Calculated properties

We ran DFT (PBE) on monoclinic La₂Cu₉Mn₃As₇ in Pm and found that its theoretical gap between occupied and unoccupied bands at the sampled k-points (may overestimate the band gap, reported as 0 below 0.1 eV) is 0.00 eV.
When Bi (R-3m) at ambient pressure is measured, the volume is 34.99 Å³/atom (4 K, diffraction). We ran PET-MAD-S 1.6 (machine-learned potential) on simple cubic Bi in Pm3̄m (at 3 GPa) and found that its cell volume per atom is 32.5 Å³/atom.
When rhombohedral W₃Nb₄ in R3̄m is calculated with DFT (r2SCAN), the average DOS within approximately ±0.2 eV of the Fermi level is 0.892 states/eV per atom.
When HgPNI2 in Amm2 is calculated with optB88-vdW (remark: doubtful: the k-points may have missed a band edge, or a crossing of bands), the electron effective mass is 0.89 mₑ.
We ran rev-vdW-DF2 on orthorhombic Cd₃Sn₅Se₈ in Fmm2 and found that its volumetric mass density is 5.946 g/cm^3, its mean NN distance is 2.778 Å, its a is 14.81 Å, its cell length b is 14.88 Å, its unit cell dimension c is 7.923 Å and its mean Se-site bond distance (CN = 4) is 2.857 Å.
We ran rev-vdW-DF2 on tetragonal NaLaHf₂O₆ in I4̄2m and found that its theoretical band-gap energy is 3.90 eV.
When In2GaAlSb4 in P3m1 (-2.4% biaxial strain in the (11-20) plane) is calculated with TPSS, the average DOS within approximately ±0.2 eV of the Fermi level is 0.023 states/eV per atom.
When tetragonal HfSnSe₄ in P4̄m2 is calculated with DFT (PBE), the cell volume per atom is 25.9 Å³/atom.
We ran PET-OMat-S (machine-learned potential) on rhombohedral LaYAl₂O₆ in R32 (-2.4% biaxial strain in the (0001) plane) and found that its ΔE vs. the undeformed cell is 17.86 meV/atom and its mean in-plane stress σ∥ (positive = tensile) is -11.50 GPa.
We ran DFT (PBE) on rhombohedral ordered Al₀.₅In₀.₅N in R3̄m and found that its cell volume per atom is 10.7 Å³/atom.
When tetragonal ordered Sr₀.₅Ca₀.₅CuO₂ in P4/mmm (+1% biaxial strain in the (001) plane) is calculated with PW91, the average DOS within approximately ±0.2 eV of the Fermi level is 0.185 states/eV per atom.
When a two-dimensional crystal of TiSnS₂Se₂ is calculated with revPBE, the E_vac − EF is 5.82 eV.
When orthorhombic ordered Sn₀.₂₅Si₀.₂₅Ge₀.₅ in Pmm2 (at 1 GPa) is calculated with DFT (PBE), the lowest zone-centre optic mode frequency (negative when imaginary) is 65.59 cm^-1.
When orthorhombic ordered Mg₀.₂₅Zn₀.₇₅O in Amm2 (-2% uniaxial strain along [010]) is calculated with DFT (PBE) (remark: without LO-TO splitting), the highest optical phonon frequency at Γ is 561 cm^-1.
We ran DFT (r2SCAN) on orthorhombic W₂NiPt in Pmm2 and found that its theoretical band-gap energy is 0.00 eV.
We ran DFT (PBE) on orthorhombic WMo₂Si₆ in C222 (+1.5% biaxial strain in the (010) plane) and found that its ΔE vs. the undeformed cell is 9.005 meV/atom and its mean in-plane stress σ∥ (positive = tensile) is 6.942 GPa.
We ran DFT (PBEsol) on trigonal PbSiC₂ in P3m1 and found that its formation energy is 0.84 eV/atom.
We ran AM05 on trigonal HfSn₂SiO₈ in P3m1 and found that its electron effective mass is 0.71 mₑ.
We ran DFT (PBE) on a two-dimensional crystal of NbS₂ (remark: without LO-TO splitting) and found that its highest optical phonon frequency at Γ is 379 cm^-1.
We ran DFT (LDA) on tetragonal SnCuO₂ in P4mm and found that its elastic stiffness constant C13 is 24.01 GPa, its elastic stiffness constant C33 is 13.30 GPa, its elastic stiffness constant C44 is 1.76 GPa and its Poisson's ratio (Hill) is 0.334.
We ran DFT (LDA) on NaCl-type RbBr (at 2 GPa) and found that its hole effective mass (harmonic mean over directions) is 1.113 mₑ.
When Pb2ZrTiO6 in P4mm (+2.4% biaxial strain in the (001) plane) is calculated with DFT (PBEsol) (remark: doubtful), the electron effective mass is 0.86 mₑ.
When hexagonal AuCu₃In₂ in P6̄m2 is calculated with DFT (PBEsol), the cell volume per atom is 16.1 Å³/atom.
When orthorhombic YNbO₄ in Cmmm is calculated with DFT (PBEsol), the hole effective mass (harmonic mean over directions) is 2.325 mₑ.
Experiment gives ScP (Fm-3m) a volume of 18.74 Å³/atom (diffraction). When zinc-blende ScP is calculated with DFT (LDA), the cell volume per atom is 24.6 Å³/atom.
We ran WC on CaHfLi2Sn4 in P4/mmm (remark: doubtful) and found that its average DOS within approximately ±0.2 eV of the Fermi level is 0.389 states/eV per atom.
When BiSb3Se4Te2 in Pm (+1.5% biaxial strain in the (001) plane) is calculated with PBE+D3(BJ) (remark: doubtful: the gap is so narrow that the bands may be inverted), the electron effective mass is 0.12 mₑ.
We ran DFT (PBEsol) on hexagonal CaPt₂Al₉ in P6/mmm (-2% biaxial strain in the (0001) plane) and found that its average DOS within approximately ±0.4 eV of the Fermi level is 0.289 states/eV per atom.
We ran DFT (PBEsol) on rhombohedral Mg₅Zn₂O₇ in R3̄m and found that its hole effective mass (harmonic mean over directions) is 1.175 mₑ, its G_Hill is 101.0 GPa, its Young's modulus (Voigt–Reuss–Hill average) is 252.3 GPa, its elastic stiffness constant C11 is 322.1 GPa and its elastic stiffness constant C12 is 95.43 GPa.
We ran DFT (PBEsol) on monoclinic CrMnB₈ in C2/m (+1% biaxial strain in the (001) plane) and found that its maximum first-shell B–neighbour separation r_max is 2.211 Å and its relative change in the (001) interplanar spacing is -0.516 %.
We ran DFT (PBEsol) on NbVN2 in P-6 and found that its formation energy is -1.29 eV/atom.
When tetragonal YNiSnSb in I4̄2d is calculated with DFT (PBE), the net magnetization is 0.00 μB/atom.